r2SCAN+U run on V2TcO7 (Cmmm) finished: volume per atom = 15 Å^3/atom
DFT-r2SCAN run on KCaMn₂O₅ (P4/mmm, #123) finished: volume per atom = 12 Å^3/atom
DFT-PBE run on Li₂MgGa (F-43m, #216) finished: volume per atom = 17 Å^3/atom
DFT-PBE run on Cs₂PbVI₆ (P2₁/c, #14) finished: volume per atom = 44 Å^3/atom
DFT-r2SCAN run on Ti3Co4GeSi2 (P3m1) finished: volume per atom = 13 Å^3/atom
DFT-PBE run on Mn3O2S (C2221) finished: volume per atom = 15 Å^3/atom
r2SCAN+rVV10 run on KAuCl3 (I4/mmm) finished: volume per atom = 28 Å^3/atom
r2SCAN+U run on LiLa₂MnO₆ (R-3, #148) finished: volume per atom = 11 Å^3/atom
DFT-r2SCAN run on ThZrO₄ (P4/mmm, #123) finished: volume per atom = 13 Å^3/atom
DFT-HSE06 run on KGaH₄ (I4₁/amd, #141) finished: volume per atom = 15 Å^3/atom; vs experiment: KGaH4 (Pnma): volume = 15.26 Å³/atom (diffraction)
DFT-r2SCAN run on LuPdGe (Pnma, #62) finished: volume per atom = 19 Å^3/atom
r2SCAN+rVV10 run on K2TlAg3S3 (Cmcm) finished: volume per atom = 26 Å^3/atom
DFT-r2SCAN run on V3Sb2 (C2/m), no spin finished: volume per atom = 18 Å^3/atom
r2SCAN+D4 run on GeP (R3m) finished: volume per atom = 20 Å^3/atom; vs experiment: GeP (C2/m): volume = 20.75 Å³/atom (90 K, diffraction)
r2SCAN+rVV10 run on half-Heusler ScNiBi finished: volume per atom = 20 Å^3/atom
r2SCAN+U run on K₂TiIrO₆ (Fm-3m, #225) finished: volume per atom = 12 Å^3/atom
DFT-r2SCAN run on Zr₂CoRu₅B₂ (P4/mbm, #127) finished: volume per atom = 13 Å^3/atom
DFT-r2SCAN run on Na2SnO3 (C2/m) finished: volume per atom = 12 Å^3/atom
DFT-PBE run on TaNi2Be (Fm-3m) finished: volume per atom = 12 Å^3/atom
DFT-r2SCAN run on beta-ZrSi (Cmcm) finished: volume per atom = 18 Å^3/atom; vs experiment: volume = 17.49 Å³/atom (diffraction)
DFT-r2SCAN run on Th2MnAl4 (Cmcm) finished: volume per atom = 22 Å^3/atom
r2SCAN+rVV10 run on rock-salt TlCl (Fm-3m) finished: volume per atom = 32 Å^3/atom; vs experiment: TlCl (Pm-3m): volume = 29.68 Å³/atom (diffraction)
DFT-r2SCAN run on BaMgGe (P4/nmm, #129) finished: volume per atom = 29 Å^3/atom; vs experiment: volume = 28.42 Å³/atom (diffraction)
DFT-PBEsol run on NdMg5Pt3 (Amm2) finished: volume per atom = 20 Å^3/atom